First-principles data

crystal & symmetry & system & method & average volume per atom [Å^3/atom] & measured \\
\hline
C1 Ge1 Se4 & Cc, No. 9 & - & DFT (PBE) & 27.3 & - \\
rock-salt silver fluoride & Fm3̄m, No. 225 & - & DFT (PBEsol) & 14.5 & volume = 14.89 Å³/atom (diffraction) \\
Mo1 Se4 W1 & Pmmn, No. 59 & -0.5% biaxial strain parallel to (010) & GFN1-xTB (tight binding) & 19.2 & - \\
Mo2 N3 W1 & C2/m, No. 12 & C2/m site ordering, fraction of unlike pairs = 50% & PET-MAD-S 1.6 (machine-learned potential) & 10.0 & - \\
Ge1 Nb1 Si1 Ti1 & Pmmm, No. 47 & pressure: 5 GPa & DFT (PBE) & 15.4 & - \\
Ga3P2As & P3m1 & +0.8% biaxial strain in the (0001) plane & DFT (PBEsol) & 21.2 & - \\
GeSb2Te4 & R-3m & - & rVV10 & 31.6 & - \\
As1 Ga4 In1 Sb4 & R3m, No. 160 & -0.5% biaxial strain parallel to (112̄0) & PET-MAD-S 1.6 (machine-learned potential) & 28.7 & - \\
Al1 Cu1 Ti2 & Cmmm, No. 65 & pressure: 4 GPa & DFT (PBEsol) & 14.3 & - \\
O8 Si3 Sn1 & P2/m, No. 10 & +0.8% biaxial strain parallel to (001) & DFT (PBEsol) & 8.9 & - \\
Mg1 O4 Zn3 & Pm, No. 6 & - & DFT (PBEsol) & 11.9 & - \\
Cr1 P8 Ta1 & C2, No. 5 & -1% biaxial strain parallel to (001) & PET-OMat-S (machine-learned potential) & 15.8 & - \\
Mg1 O6 Zn5 & P3̄m1, No. 164 & -1% [112̄0] uniaxial strain & rigid-ion Morse (force field) & 9.1 & - \\
In4AuAlAs5P & Cm & - & PET-OMat-S (machine-learned potential) & 27.2 & - \\
As1 Ba1 F1 Mg1 & P4/nmm, No. 129 & - & DFT (r2SCAN) & 23.1 & - \\
Ag1 Au1 Cu2 Sn2 & I4mm, No. 107 & - & DFT (LDA) & 17.2 & - \\